Computed values

Calculations on Cd2Te3Zn (space group Imm2, No. 44) with PET-OMAD-S (machine-learned potential) yield an average volume per atom of 32.0 Å³ per atom.
Calculations on a neutral Ir-on-Mo antisite in Ti2MoIrSi4 (space group Pm) (32-atom cell, from the pure elements) with MACE-MPA-0 (machine-learned potential) yield a defect formation energy of -0.14 eV.
Calculations on CoGe (space group Pm-3m, No. 221) with DFT-PBEsol yield a total magnetic moment per atom of 0.35 μ_B/atom.
With DFT-PBE, we obtain for Mg3NiO4 (space group Pm-3m) (remark: not the ground state) a lattice parameter a of 4.227 angstrom, a calculated density of 4.301 g/cm3, a mean nearest-neighbour (NN) spacing of 2.113 angstrom and an average distance from Ni to its 6 nearest neighbors of 2.113 angstrom.
With rVV10, we obtain for a neutral B vacancy in BP (space group P63/mmc) (48-atom cell, P-rich) a defect formation energy of 3.92 eV.
With DFT-r2SCAN, we obtain for a neutral H vacancy in fluorite-type LaH2 (space group Fm-3m) (48-atom cell) an average outward displacement of the defect's nearest neighbors of 0.058 angstrom and a maximum displacement of a host atom from its unrelaxed position of 0.058 angstrom.
Calculations on LiPd2Sb(110) surface (space group Fm-3m, No. 225) (11.3 Å film) with WC yield a work function of 4.15 eV.
Experimentally, TiO2 (P42/mnm) has an ionisation energy of 7.57 eV (single crystal, (001) face, UPS work function plus XPS valence-band edge). Calculations on the (001) surface of TiO2-II (space group Pbcn) (4.9 Å film) with DFT (LDA) yield an ionisation energy of 7.24 eV.
Calculations on ordered Sn0.5Ge0.25Si0.25(11-20) surface (space group R3m, No. 160) (6.4 Å film, hydrogen-capped) with DFT-PBEsol yield a nucleus-to-nucleus film thickness excluding hydrogen atoms of 4.245 angstrom and a minimum interatomic distance excluding H atoms of 2.390 angstrom.
Calculations on the neutral point defect Va_Hg (next to 3 S and 1 Se) in Hg2S2Se3Zn3 (space group Cm, No. 8) (30-atom cell, from the pure elements) with DFT-PBE (remark: doubtful: it includes the strain energy of another functional's geometry) yield a defect formation energy of 1.30 eV.
With DFT (LDA), we obtain for the neutral point defect Cd_i in AsCd2MgP (space group P3m1, No. 156) (30-atom cell, from the pure elements) (remark: doubtful: it includes the strain energy of another functional's geometry) a defect formation energy of 1.52 eV.
With DFT-r2SCAN, we obtain for ordered Ba0.25Sr0.75 (space group Fm-3m, No. 225) a bulk modulus B of 11 GPa.
Calculations on CNb2(10-10) surface (space group P-3m1, No. 164) (10.8 Å film) with DFT-PBE yield a mean density of states in a window of roughly ±0.2 eV centred on E_F of 0.701 states/eV per atom.
With DFT-r2SCAN, we obtain for Zr substituting for Ta in Ta2NbN3 (space group R32) (1 in 8) a lattice parameter a of 5.120 angstrom, a cell parameter along the c axis of 8.655 angstrom, a mean distance between the dopant and its 6 nearest neighbours of 2.277 angstrom and a change in average atomic volume of 1.070 %.
With DFT-PBE, we obtain for a slab model of the (11-20) surface of Cs2O (about 8 Å thick, with Rb for the outermost Cs) a mean nearest-neighbour (NN) spacing of 2.616 angstrom, a thickness between the outermost atoms of 6.625 angstrom and a separation between a replacement atom and the closest atom in the rest of the thin film of 2.537 angstrom.
Calculations on a free-standing 2D crystal of SSe5Sn3 (space group R3, No. 146) (2 layers) with PBE+rVV10L (remark: doubtful) yield an ionisation energy of 6.09 eV.